DFT results

According to vdW-DF-C09, ZrWN (space group Cm) has an electronic density of states near the Fermi level (within about 0.2 eV) of 0.342 states/eV per atom. According to DFT-PBE, a sheet of GeSnTe4 (remark: doubtful) has an electronic density of states near the Fermi level (within about 0.2 eV) of 0.618 states/eV per atom. According to Tersoff (force field), orthorhombic ordered Ge0.25Si0.75 (space group Fmm2, orthorhombic) (remark: without LO-TO splitting) has a top zone-centre optical mode of 550 cm-1. Measurements on Ge0.25Si0.75 (diamond-type random alloy, Fd-3m) find a highest zone-centre phonon of 502 cm⁻¹ (film, 300 K, Raman scattering). At the PET-OMAD-S (machine-learned potential) level, Ge4SSe3 (space group P4/mmm) shows a mean atomic volume of 20.9 A^3/atom. At the DFT (LDA) level, cubic AlGaO3 (space group Pm-3m, cubic) shows a mean atomic volume of 9.3 A^3/atom. According to DFT (LDA), cubic ordered HgSe0.25Te0.75 (space group P-43m, cubic) (remark: doubtful: it includes the strain energy of another functional's geometry) has an enthalpy of formation of -0.08 eV/atom. At the PBE+D3(BJ) level, Bi2Te2S (space group R-3m) (+1.6% biaxial strain in the (0001) plane) shows a strain energy Es of 3.284 meV per atom and an average of the two in-plane principal stresses (tension taken as positive) of 1.118 GPa. At the DFT-r2SCAN level, Ge3SiO8 (space group Cmmm) (+1.5% biaxial strain in the (001) plane) shows a calculated VBM–CBM gap of 2.94 eV. According to DFT-PBEsol, monoclinic Ti3HfSi2Ge2 (space group Pm, monoclinic) (+2% [100] uniaxial strain) has a mean atomic volume of 15.9 A^3/atom. At the DFT-PBE level, rhombohedral CuTa (space group R-3m, rhombohedral) shows a density of 12.91 g/cc, an average distance from each atom to its closest neighbor of 2.801 angstrom, an a-axis length of 2.801 angstrom, a c-axis lattice parameter of 13.88 angstrom and an average Ta-site bond length (12 nearest neighbors) of 2.812 angstrom. According to DFT-PBEsol, tetragonal Nb3Sr2BaO9 (space group P4/mmm, tetragonal) (under biaxial strain of +2.4% in the (110) plane) has an electronic density of states near the Fermi level (within about 0.4 eV) of 0.246 states/eV per atom and an average of the two in-plane principal stresses (tension taken as positive) of 6.995 GPa. According to DFT-PBE, monoclinic ordered Ga1.5Al0.5O3 (space group Cm, monoclinic) (under biaxial strain of +2% in the (001) plane) has an a-axis length of 12.56 angstrom, a lattice constant b of 3.101 angstrom, a c-axis lattice parameter of 5.786 angstrom, a density of 5.055 g/cc, an average distance from each atom to its closest neighbor of 1.889 angstrom and a minimum first-shell coordination distance d_min of O of 1.858 angstrom. According to revPBE, monoclinic Cs2N2O3S3 (space group Pm, monoclinic) has an enthalpy of formation of -0.61 eV/atom. At the DFT-PBE level, a sheet of ZrS2 shows an electron affinity χ of 5.26 eV. At the DFT-PBEsol level, tetragonal ZrSiS (space group P4/nmm, tetragonal) shows a mean atomic volume of 16.6 A^3/atom. Experiment gives ZrSiS (P4/nmm) a volume of 16.86 Å³/atom (diffraction). At the DFT-HSE06 level, orthorhombic TaCrO4 (space group Cmmm, orthorhombic) (-3% (001) biaxial strain, out-of-plane dimension fixed) (remark: doubtful: the step to a band edge, which was taken from another method's bands, may not hold here) shows a calculated VBM–CBM gap of 2.16 eV. Experiment gives unstrained TaCrO4 (alloy, P42/mnm) a band gap of 2.82 eV (UV-vis diffuse reflectance). According to DFT (LDA), rhombohedral Cd2AsBr (space group R3m, rhombohedral) (remark: without LO-TO splitting) has a top zone-centre optical mode of 219 cm-1. At the DFT (LDA) level, trigonal HfTe2 (space group P-3m1, trigonal) (external pressure of 6 GPa) shows an electronic density of states near the Fermi level (within about 0.2 eV) of 0.325 states/eV per atom and a mean Fermi velocity ⟨vF⟩ of 6.572 10⁵ m/s. At the r2SCAN+D3(BJ)-ATM level, Ca3Cu2O4Cl2 (space group I4/mmm) (-1.2% uniaxial strain along [001]) shows a calculated VBM–CBM gap of 0.00 eV. Experiment gives unstrained Ca3Cu2O4Cl2 (I4/mmm) a band gap of 1.4 eV (single crystal, 77 K, scanning tunnelling spectroscopy). According to DFT-PBE, NaAuHg (space group P-6m2) has a K0 of 29 GPa. At the revPBE level, trigonal Al3Ga3P5As (space group P3m1, trigonal) shows a me* of 0.33 m_e. According to PET-OMat-S (machine-learned potential), trigonal Mn3CaTe4 (space group P-3m1, trigonal) (remark: not the ground state) has a K0 of 37 GPa. According to DFT-PBEsol, rhombohedral Nb2Si3C5 (space group R3m, rhombohedral) has an enthalpy of formation of 0.06 eV/atom. At the PBE0@PBE level, tetragonal TaO2F (space group P4/mmm, tetragonal) shows a calculated min. direct gap of 5.068 eV. In experiments on TaO2F (Pm-3m), the optical gap is 4.1 eV (powder, diffuse reflectance). At the r2SCAN+D3(BJ) level, rhombohedral ScBN2 (space group R3, rhombohedral) shows a mean atomic volume of 11.7 A^3/atom. According to DFT (LDA), a two-dimensional crystal of PbSe (ε_biax = +2% in plane) has a me* of 0.11 m_e. At the rigid-ion Morse (force field) level, orthorhombic Zr2SrBaO6 (space group Pmm2, orthorhombic) (remark: doubtful) shows a lowest Γ-point phonon frequency excluding acoustic modes (imaginary reported as negative) of 75.83 cm-1. At the GW (G0W0@PBE) level, trigonal ZrHfS3Se (space group P3m1, trigonal) (+2% [0001] uniaxial strain) shows a calculated VBM–CBM gap of 1.06 eV. According to DFT-PBEsol, tetragonal ordered Al0.5Ga0.5Bi (space group P-4m2, tetragonal) has an electronic density of states near the Fermi level (within about 0.2 eV) of 0.304 states/eV per atom. According to DFT-PBEsol, trigonal GaInPAs (space group P3m1, trigonal) (under biaxial strain of +2.4% in the (0001) plane) has a mean atomic volume of 24.9 A^3/atom. At the PET-MAD-S 1.6 (machine-learned potential) level, simple cubic Bi (space group Pm-3m, cubic) (external pressure of 0.5 GPa) shows a shear modulus (VRH average) of 23.71 GPa, a polycrystalline Young's modulus (Hill) of 61.17 GPa, a single-crystal elastic constant C11 of 124.1 GPa, a single-crystal elastic constant C12 of 10.80 GPa and a single-crystal elastic constant C44 of 12.01 GPa. In experiments on Bi (R-3m) at ambient pressure, the shear modulus is 12 GPa (static) and the Young's modulus is 31.7 GPa (298 K). According to DFT-r2SCAN, rhombohedral ZnGeN2 (space group R3m, rhombohedral) (external pressure of 7.5 GPa) has a mean atomic volume of 11.1 A^3/atom. Experiment gives ZnGeN2 (Pna21) at ambient pressure a volume of 11.40 Å³/atom (diffraction).